Within r2SCAN, from the optical spectrum, SnKS₂ (R3̄m) is found to have a free-carrier plasma frequency ω_p of 2.61 eV.
Ti₂Sr₂O₅ (P4₂/mmc) (wavelength: 633, thickness: 10) was studied in r2SCAN, from the optical spectrum, where its free-carrier plasma frequency ω_p equals 3.12 eV.
HgPd₅S (P4/mmm) was studied in r2SCAN, from the optical spectrum, where its free-carrier plasma frequency ω_p equals 3.05 eV.
Ta3Al2C (P4132) was studied in r2SCAN, from the optical spectrum, where its free-carrier plasma frequency ω_p equals 2.21 eV.
Co₂Mg₃CaH₁₂ (P4̄m2) (wavelength: 555, thickness: 200) was studied in r2SCAN, from the optical spectrum, where its free-carrier plasma frequency ω_p equals 2.05 eV.
Within r2SCAN, from the optical spectrum, K2Ta2O5 (P42/mmc) is found to have a free-carrier plasma frequency ω_p of 3.56 eV.
Within r2SCAN, from the optical spectrum, Sr₂Te₅F₂ (Cmcm) is found to have a free-carrier plasma frequency ω_p of 7.00 eV.
Within r2SCAN, from the optical spectrum, Ga₄AuPt (P4/mmm) is found to have a free-carrier plasma frequency ω_p of 7.66 eV.
LiCuGa2 (Fm-3m) was studied in r2SCAN+rVV10, from the optical spectrum, where its free-carrier plasma frequency ω_p equals 8.03 eV.
Cd₂Mg₃Sr (P6/mmm) was studied in r2SCAN, from the optical spectrum, where its free-carrier plasma frequency ω_p equals 5.16 eV.
Within r2SCAN, from the optical spectrum, In4S5 (I4/m) (wavelength: 633, thickness: 10) is found to have a free-carrier plasma frequency ω_p of 3.88 eV.
Within PBEsol, from the optical spectrum, AgRhMg₂ (Fm3̄m) (wavelength: 633, thickness: 10) is found to have a free-carrier plasma frequency ω_p of 6.57 eV.
IrRh₆RuV (Fmm2) was studied in r2SCAN, from the optical spectrum, where its free-carrier plasma frequency ω_p equals 4.95 eV.
K₆O (P6₃/m) was studied in r2SCAN, from the optical spectrum, where its free-carrier plasma frequency ω_p equals 2.54 eV.
Si₃C₂ (R3m) was studied in r2SCAN+rVV10, from the optical spectrum, where its free-carrier plasma frequency ω_p equals 4.25 eV.
ZrY₂N₃ (P3̄m1) was studied in r2SCAN, from the optical spectrum, where its free-carrier plasma frequency ω_p equals 4.70 eV.
Na3AgGaVO4 (R3m) (wavelength: 633, thickness: 10) was studied in r2SCAN, from the optical spectrum, where its free-carrier plasma frequency ω_p equals 3.76 eV.
Within r2SCAN, from the optical spectrum, Sn₂RhCa (Cmcm) is found to have a free-carrier plasma frequency ω_p of 4.22 eV.
Hg₂TeF₅ (P4₁2₁2) was studied in r2SCAN, from the optical spectrum, where its free-carrier plasma frequency ω_p equals 3.25 eV.
C49 hafnium disilicide (Cmcm) was studied in r2SCAN, from the optical spectrum, where its free-carrier plasma frequency ω_p equals 3.96 eV. Measurements on it find a plasma energy of 1.5 eV (Drude parameters from optical data collated by Nava et al.).
RhSm₂Ca₅ (R3̄m) was studied in r2SCAN, from the optical spectrum, where its free-carrier plasma frequency ω_p equals 2.98 eV.
Within r2SCAN+rVV10, from the optical spectrum, Al₂Mg (P4/nmm) is found to have a free-carrier plasma frequency ω_p of 9.81 eV.
Within r2SCAN+rVV10, from the optical spectrum, Ga₂CaLi (Cmcm) is found to have a free-carrier plasma frequency ω_p of 4.35 eV.
Hf₂SrN₃ (P3̄m1) was studied in r2SCAN, from the optical spectrum, where its free-carrier plasma frequency ω_p equals 4.85 eV.